Calculated properties

When GaP (F-43m) is measured, the volume is 20.24 Å³/atom (diffraction). With PET-MAD-S 1.6 (machine-learned potential), we obtain for wurtzite GaP (P63mc) a mean atomic volume of 20.2 Å³/atom. With r2SCAN+D3(BJ), we obtain for TaNbW2Se8 (P-6m2) a mean atomic volume of 21.3 Å³/atom. Calculations on CdZnO2 (Pmc21) (+3% uniaxial strain along [001]) with LDA yield a mean atomic volume of 13.6 Å³/atom. Calculations on the lead tin titanium oxide Pb$_{2}$SnTiO$_{6}$ (P4/mmm, no. 123) with PBE yield a mean atomic volume of 13.4 Å³/atom. Calculations on Y$_{4}$P$_{2}$O$_{3}$ (P$\bar{6}$m2, no. 187) with MACE-MPA-0 (machine-learned potential) yield a mean atomic volume of 18.5 Å³/atom. Calculations on TiSiC$_{2}$ (P3m1, no. 156) (uniaxially strained by +1.5% along [1$\bar{1}$00]) with PET-OMAD-S (machine-learned potential) yield a mean atomic volume of 11.7 Å³/atom. With PBE, we obtain for Hf3ZrO8 (P-4m2) (-0.5% biaxial strain in the (100) plane) a mean atomic volume of 11.3 Å³/atom. As measured, SnO2 (P42/mnm) has a volume of 11.97 Å³/atom (diffraction). Calculations on α-PbO2-type SnO2 (Pbcn) with rigid-ion Morse (force field) yield a mean atomic volume of 11.8 Å³/atom. Calculations on the sodium manganese antimonide NaMnSb (P4/nmm, no. 129) with PET-OMat-S (machine-learned potential) (remark: not the ground state) yield a mean atomic volume of 25.6 Å³/atom. Calculations on AgAu$_{2}$Sn intermetallic (Pmm2, no. 25) (uniaxially strained by +1.2% along [010]) with PBEsol yield a mean atomic volume of 18.4 Å³/atom. Calculations on the gallium aluminum phosphide GaAlP$_{2}$ (P$\bar{4}$m2, no. 115) (uniaxially strained by +1.5% along [100]) with SevenNet-0 (machine-learned potential) yield a mean atomic volume of 21.0 Å³/atom. With r2SCAN, we obtain for the lead germanide Pb$_{3}$Ge$_{5}$ (Pm, no. 6) a mean atomic volume of 28.4 Å³/atom. With PBEsol, we obtain for the scandium lead tin oxide Sc$_{2}$PbSnO$_{6}$ (P4/mmm, no. 123) a mean atomic volume of 14.0 Å³/atom. In experiments on TaVO5 (Pnma), the volume is 16.19 Å³/atom (diffraction). With vdW-DF-cx, we obtain for the tantalum vanadium oxide TaVO$_{5}$ (P2$_{1}$/m, no. 11) a mean atomic volume of 12.9 Å³/atom. Measurements on Zn (P63/mmc) find a volume of 15.21 Å³/atom (diffraction). Calculations on hcp Zn with PET-OMAD-S (machine-learned potential) yield a mean atomic volume of 14.0 Å³/atom. Calculations on the tin lead silicide Sn$_{3}$Pb$_{3}$Si$_{2}$ (Pmm2, no. 25) with PBEsol yield a mean atomic volume of 32.8 Å³/atom. With PBE, we obtain for the lanthanum titanium scandium oxide La$_{2}$TiScO$_{6}$ (P4/mmm, no. 123) a mean atomic volume of 13.0 Å³/atom. With PBEsol, we obtain for the lanthanum nickel silicide La$_{2}$NiSi$_{3}$ (P$\bar{6}$m2, no. 187) a mean atomic volume of 20.3 Å³/atom. As measured, NaBr (Fm-3m) has a volume of 26.65 Å³/atom (305 K, diffraction). With PBE, we obtain for rock-salt NaBr a mean atomic volume of 27.3 Å³/atom. Measurements on Na2GeO3 (Cmc21) find a volume of 13.78 Å³/atom (diffraction). Calculations on Na2GeO3 (Cmc21) with MACE-MPA-0 (machine-learned potential) yield a mean atomic volume of 14.5 Å³/atom. With LDA, we obtain for W$_{3}$Mo$_{3}$Co$_{7}$ intermetallic (R3m, no. 160) a mean atomic volume of 12.0 Å³/atom. As measured, CrTe (P63/mmc) has a volume of 21.31 Å³/atom (diffraction). With PET-OMat-S (machine-learned potential), we obtain for hexagonal CrTe (remark: not the ground state) a mean atomic volume of 23.3 Å³/atom. Calculations on the barium calcium titanium oxide BaCaTi$_{2}$O$_{6}$ (Pmm2, no. 25) with rigid-ion Morse (force field) (remark: doubtful) yield a mean atomic volume of 12.1 Å³/atom. Calculations on CaZn$_{2}$Cu$_{3}$ intermetallic (Cmmm, no. 65) (uniaxially strained by -1.5% along [100]) with SevenNet-0 (machine-learned potential) yield a mean atomic volume of 16.0 Å³/atom. Calculations on Si$_{4}$CSn$_{3}$ (Pm, no. 6) (uniaxially strained by +0.8% along [100]) with r2SCAN yield a mean atomic volume of 22.0 Å³/atom. Calculations on Ni3Sn2Bi2 (Cm) with PET-OMat-S (machine-learned potential) yield a mean atomic volume of 19.7 Å³/atom. With PBEsol, we obtain for Rh$_{3}$Al$_{4}$ intermetallic (I4/mmm, no. 139) a mean atomic volume of 14.6 Å³/atom. Calculations on the aluminum zirconium oxide Al$_{2}$Zr$_{2}$O$_{7}$ (C2/m, no. 12) (at 8 GPa) with PET-OMat-S+D3(BJ) (machine-learned potential) yield a mean atomic volume of 11.6 Å³/atom. When Au5Sn (R32) is measured, the volume is 17.88 Å³/atom (diffraction). Calculations on Au5Sn (R32) with PET-MAD-S 1.6 (machine-learned potential) yield a mean atomic volume of 18.6 Å³/atom. With GFN1-xTB (tight binding), we obtain for GeSi$_{5}$N$_{8}$ (Pm, no. 6) (biaxially strained by +0.75% in the (001) plane) a mean atomic volume of 11.7 Å³/atom. Calculations on Mg$_{2}$Ag$_{3}$In$_{3}$ intermetallic (P$\bar{6}$m2, no. 187) (biaxially strained by -2.4% in the (0001) plane) with PBE yield a mean atomic volume of 20.4 Å³/atom. When unstrained ZrO2 (P42/nmc) is measured, the volume is 11.16 Å³/atom (diffraction). With PET-MAD-S 1.6 (machine-learned potential), we obtain for tetragonal ZrO$_{2}$ (uniaxially strained by -1.5% along [110]) a mean atomic volume of 11.2 Å³/atom.